Shear modulus: calculated and measured

### fcc Ag
| source | value | notes |
|---|---|---|
| lab | 30.3 GPa | fcc |
| lab | 28 GPa | fcc |
| lab | 27 GPa | approximate |
| HSE06 | 26.1 GPa | calculated |
| HSEsol | 32.5 GPa | calculated |
| LDA | 38.43 GPa | calculated |
| PBEsol | 35.14 GPa | calculated |
| r2SCAN | 29.77 GPa | calculated |
| PBE | 27.54 GPa | calculated |
| CHGNet 0.3.0 (machine-learned potential) | 16.84 GPa | calculated |
| r²SCAN+D3(BJ) | 33.77 GPa | calculated |

### NiO (Fm-3m)
| source | value | notes |
|---|---|---|
| lab | 90.8 GPa | at 298 K, from the elastic constants |
| lab | 90.77 GPa | single crystal, 298 K |
| lab | 84 GPa | 298 K, fully dense |
| PBE0 | 108 GPa | calculated |
| r2SCAN | 101 GPa | calculated |
| PET-MAD-S 1.6 (machine-learned potential) | 48.94 GPa | calculated |
| rVV10 | 76.9 GPa | calculated |
| PBE | 74 GPa | calculated |
| PBEsol | 76.2 GPa | calculated |
| HSE06 | 108 GPa | calculated |
| LDA | 76 GPa | calculated |

### zinc-blende AlAs (F-43m)
| source | value | notes |
|---|---|---|
| lab | 42.4 GPa | - |
| lab | 44 GPa | - |
| PBEsol | 39.45 GPa | calculated |
| rVV10 | 39.6 GPa | calculated |
| r²SCAN+rVV10 | 45 GPa | calculated |
| LDA | 41 GPa | calculated |
| MACE-MPA-0+D3(BJ) (machine-learned potential) | 35.26 GPa | calculated |
| PBE0 | 44.8 GPa | calculated |
| PBE | 39.8 GPa | calculated |
| HSE06 | 44.6 GPa | calculated |

### spinel Sn3N4 (Fd-3m)
| source | value | notes |
|---|---|---|
| lab | 64 GPa | γ, spinel, nanoindentation |
| r2SCAN | 107 GPa | calculated |
| HSE06+D3 | 114 GPa | calculated |
| optB86b-vdW | 95.3 GPa | calculated |
| rev-vdW-DF2 | 95.3 GPa | calculated |
| HSE06 | 111.6 GPa | calculated |
| PBEsol | 98.34 GPa | calculated |
| PBE | 93.64 GPa | calculated |
| PBE0 | 112 GPa | calculated |

### half-Heusler ZrNiSn (F-43m)
| source | value | notes |
|---|---|---|
| lab | 75.1 GPa | half-Heusler, isotropic polycrystal, printed as c44, RUS |
| lab | 85 GPa | half-Heusler, isotropic polycrystal, printed as c44, RUS |
| optB88-vdW | 71.9 GPa | calculated |
| rVV10 | 70 GPa | calculated |
| revPBE | 70.6 GPa | calculated |
| LDA | 83.8 GPa | calculated |
| PBEsol | 79.58 GPa | calculated |
| PBE0 | 84 GPa | calculated |
| revPBE+D3 | 81.8 GPa | calculated |
| PBE | 73.1 GPa | calculated |

### rock-salt TaC (Fm-3m)
| source | value | notes |
|---|---|---|
| lab | 221 GPa | - |
| lab | 220 GPa | B1, 300 K |
| lab | 216 GPa | room-temperature experiment of Brown et al. 1966 |
| WC | 227.1 GPa | calculated |
| AM05 | 233.7 GPa | calculated |
| PBE0 | 248 GPa | calculated |
| PBE | 220.5 GPa | calculated |
| LDA | 239.8 GPa | calculated |
| PBEsol | 230.8 GPa | calculated |
| r2SCAN | 232 GPa | calculated |
| HSE06 | 246.8 GPa | calculated |

### monoclinic LaPO4
| source | value | notes |
|---|---|---|
| lab | 58 GPa | polycrystal |
| LDA | 57.5 GPa | calculated |
| PBE0 | 52.7 GPa | calculated |
| PBEsol | 52.4 GPa | calculated |
| BLYP | 44.1 GPa | calculated |
| r²SCAN+D3 | 55.4 GPa | calculated |
| r2SCAN | 53.5 GPa | calculated |
| HSE06 | 52.2 GPa | calculated |
| rVV10 | 51.5 GPa | calculated |

### ferroelectric LiTaO3
| source | value | notes |
|---|---|---|
| lab | 92.02 GPa | trigonal, 298 K, Hill average of measured adiabatic single-crystal elastic constants |
| PBE | 82.08 GPa | calculated |
| LDA | 94.89 GPa | calculated |
| r²SCAN+U | 92.8 GPa | calculated |
| PBEsol | 91.36 GPa | calculated |
| vdW-DF | 74.85 GPa | calculated |
| MACE-MPA-0 (machine-learned potential) | 83.36 GPa | calculated |
| r2SCAN | 93 GPa | calculated |
| r²SCAN+rVV10 | 95 GPa | calculated |

### layered LiCoO2 (R-3m)
| source | value | notes |
|---|---|---|
| lab | 80 GPa | pulse-echo ultrasound |
| HSEsol | 110 GPa | calculated |
| PBE | 83 GPa | calculated |
| LDA | 97.52 GPa | calculated |
| r2SCAN | 102 GPa | calculated |
| PBEsol | 92.11 GPa | calculated |
| r²SCAN0 | 116 GPa | calculated |
| HSE06+D3 | 117 GPa | calculated |
| PBE0 | 104 GPa | calculated |

### α-SnF2 (C2/c)
| source | value | notes |
|---|---|---|
| lab | 12.06 GPa | monoclinic, single crystal, 293 K, Hill average of single-crystal constants, ultrasonic pulse |
| r2SCAN | 13.1 GPa | calculated |

### orthorhombic SnSe (Pnma)
| source | value | notes |
|---|---|---|
| lab | 16 GPa | α |
| lab | 9.7 GPa | ultrasonic pulse echo |
| LDA | 22.86 GPa | calculated |
| r2SCAN | 16 GPa | calculated |
| PBEsol | 22.4 GPa | calculated |
| revPBE+D3 | 25.5 GPa | calculated |
| rev-vdW-DF2 | 18.36 GPa | calculated |
| PBE | 14.6 GPa | calculated |
| MS2 | 21.2 GPa | calculated |
| PBE0 | 17.5 GPa | calculated |

### Te (P3121)
| source | value | notes |
|---|---|---|
| lab | 16.67 GPa | A8, approximate |
| lab | 15.5 GPa | trigonal, polycrystal, 293 K |
| lab | 16 GPa | trigonal |
| RPBE | 11.38 GPa | calculated |
| PBE | 26.32 GPa | calculated |
| PET-MAD-S 1.6+D3(BJ) (machine-learned potential) | 9.68 GPa | calculated |
| LDA | 25.14 GPa | calculated |
| PBEsol | 23.31 GPa | calculated |
| r2SCAN | 11.3 GPa | calculated |
| PET-MAD-S 1.6 (machine-learned potential) | 8.07 GPa | calculated |
| PET-OMAD-S (machine-learned potential) | 26.37 GPa | calculated |